{"formula": "CuSn2", "sg": "Fm-3m", "xc": "PET-OMat-S (machine-learned potential)", "remark": "without LO-TO splitting", "highest Γ-point phonon frequency [cm⁻¹]": 123}
{"formula": "Al1 In1 N2", "sg": "R3m, No. 160", "xc": "r2SCAN meta-GGA", "remark": "without LO-TO splitting", "highest Γ-point phonon frequency [cm⁻¹]": 792}
{"formula": "Ge2 H3 K1 O5", "sg": "P1, No. 1", "xc": "DFT (PBEsol)", "remark": "without LO-TO splitting", "highest Γ-point phonon frequency [cm⁻¹]": 3558}
{"formula": "Ge2 Ta1", "sg": "Fddd, No. 70", "xc": "PET-OMAD-S (machine-learned potential)", "remark": "without LO-TO splitting", "highest Γ-point phonon frequency [cm⁻¹]": 270}
{"formula": "Cu2 La1 O4 Y1", "sg": "P-3m1, No. 164", "xc": "r2SCAN meta-GGA", "remark": "without LO-TO splitting", "highest Γ-point phonon frequency [cm⁻¹]": 720}
{"formula": "Ag1 Bi1 Br6 Cs2", "sg": "Fm-3m, No. 225", "case": "+0.5% biaxial strain in the (001) plane", "xc": "DFT (PBEsol)", "remark": "without LO-TO splitting", "highest Γ-point phonon frequency [cm⁻¹]": 173, "observed": "unstrained Ag1 Bi1 Br6 Cs2 (Fm-3m): highest zone-centre phonon = 177.3 cm⁻¹ (single crystal, multi-wavelength Raman spectroscopy)"}
{"formula": "Au2 Mg1 S1 Se3 Si1", "sg": "Cm, No. 8", "xc": "MACE-MPA-0 (machine-learned potential)", "remark": "without LO-TO splitting", "highest Γ-point phonon frequency [cm⁻¹]": 378}
{"formula": "TaRuAl", "sg": "I4mm", "xc": "PET-MAD-S 1.6 (machine-learned potential)", "remark": "without LO-TO splitting", "highest Γ-point phonon frequency [cm⁻¹]": 335}
{"formula": "Ti3Ge5As", "sg": "C2", "xc": "DFT (PBEsol)", "remark": "without LO-TO splitting", "highest Γ-point phonon frequency [cm⁻¹]": 283}
{"formula": "Cd1 Mg7 O8", "sg": "P3m1, No. 156", "xc": "DFT (PBEsol)", "remark": "without LO-TO splitting", "highest Γ-point phonon frequency [cm⁻¹]": 563}
{"formula": "Ge2 Hf2 Nb1 Ta1", "sg": "Immm, No. 71", "case": "+3% shear strain between [001] and [010]", "xc": "r2SCAN meta-GGA", "remark": "without LO-TO splitting", "highest Γ-point phonon frequency [cm⁻¹]": 281}
{"formula": "Mo2 S5 Se1 Ti1", "sg": "Cm, No. 8", "xc": "r2SCAN+rVV10", "remark": "without LO-TO splitting", "highest Γ-point phonon frequency [cm⁻¹]": 455}
{"formula": "BeZn2HgTe4", "sg": "P-42m", "xc": "PET-OMat-S (machine-learned potential)", "remark": "without LO-TO splitting", "highest Γ-point phonon frequency [cm⁻¹]": 400}
{"formula": "H2 K2 S1", "sg": "I4/mmm, No. 139", "xc": "DFT (PBEsol)", "remark": "without LO-TO splitting", "highest Γ-point phonon frequency [cm⁻¹]": 3958}
{"formula": "Al3 La2 Pt1", "sg": "R-3m, No. 166", "xc": "BEEF-vdW", "remark": "without LO-TO splitting", "highest Γ-point phonon frequency [cm⁻¹]": 302}
{"formula": "As1 Ba1 Mn2 N1", "sg": "I4mm, No. 107", "xc": "HSE06 hybrid DFT", "remark": "doubtful: it relaxed to a cell whose proportions differ from the given one's by over 8%; without LO-TO splitting", "highest Γ-point phonon frequency [cm⁻¹]": 419}